First-principles data

At the SCAN level, hexagonal PtNi3Si2 (P-6m2, No. 187) (pressurized to 1.5 GPa) shows a volume of 12 Å³/atom.

According to rVV10, orthorhombic Se (Cmme, No. 67) (remark: doubtful: it relaxed to a cell whose proportions differ from the given one's by over 8%) has a volume of 30 Å³/atom. As measured, Se (P21/c) has a volume of 30.28 Å³/atom (diffraction).

According to r²SCAN, orthorhombic Sc2CoAgAl4 (Amm2, No. 38) has a density of states within about 0.2 eV of the Fermi level of 0.428 states/eV per atom.

At the r2SCAN+rVV10 level, face-centered cubic Rn (R-3m before relaxation) shows an energy relative to the fcc structure of 0.00 meV/atom.

At the HSE06 level, Sr4N2FI (R-3m) shows a theoretical band gap of 2.6 eV.

According to PET-OMat-S (machine-learned potential), trigonal NiAg2Cu3Sn6 (P3m1, No. 156) has a shear modulus (Hill average) of 21.47 GPa, a Young's modulus (Hill average) of 58.16 GPa, an elastic constant C11 of 90.64 GPa, an elastic constant C12 of 59.76 GPa, an elastic constant C13 of 51.61 GPa and an elastic constant C33 of 92.78 GPa.

At the HSE06+D3 level, orthorhombic CuC2N3 (Cmcm, No. 63) shows a theoretical smallest direct gap of 4.139 eV.

At the HSE06 level, monoclinic ordered Cs1.5K0.5AgSb (Pm, No. 6) shows a formation energy of -0.4 eV/atom.

At the BEEF-vdW level, orthorhombic CrV2CN2 (Fmmm, No. 69) ((001) biaxial strain, ε = -1%) shows a theoretical band gap of 0.0 eV.

According to r2SCAN+D3(BJ), monoclinic SbAs3Se6 (P21/m, No. 11) (-1.6% uniaxial strain parallel to [100]) has a hole mass (harmonic mean over directions) of 0.468 m_e, an energy relative to the unstrained cell of 0.619 meV/atom and a uniaxial stress, positive in tension of -0.472 GPa.

According to LDA, hexagonal V2MoSe4Te2 (P-6m2, No. 187) (remark: doubtful: the smearing may have much effect on the result) has a magnetic moment of 0.1 μB/atom.

At the PET-MAD-S 1.6 (machine-learned potential) level, orthorhombic CaHgGe (Pnma, No. 62) shows a formation energy of -0.5 eV/atom.

At the optB88-vdW level, monoclinic Ba2PbWO6 (C2/m, No. 12) shows an elastic Debye temperature of 249.2 K.

According to SCAN+rVV10, LiNbO3-type ZnSnO3 (+2.4% uniaxial strain parallel to [1-100]) has a theoretical smallest direct gap of 1.812 eV. Experimentally, unstrained ZnSnO3 (R3c) has a band gap of 3.4 eV.

At the PET-MAD-S 1.6 (machine-learned potential) level, Sr2IrRhZn4 (Amm2) (+3.38% shear strain between [001] and [100]) shows an energy relative to the unstrained cell of 1.537 meV/atom and a shear stress of 0.662 GPa.

At the r2SCAN+rVV10 level, C10H10Cl2HgN6O2 (P-1) (at 4.5 GPa) shows a hole mass (harmonic mean over directions) of 1.356 m_e.